Calculated properties

crystal & space group & theory & result & observed \\
\hline
M'-YTaO4 & P2/c & GW (G0W0 from r2SCAN) & calculated Eg 6.29 eV & band gap = 5.1 eV (powder, absorption edge and luminescence excitation) \\
L21 Cu₂HfAl(221) & - & r2SCAN+rVV10 & E_vac − EF 3.93 eV & - \\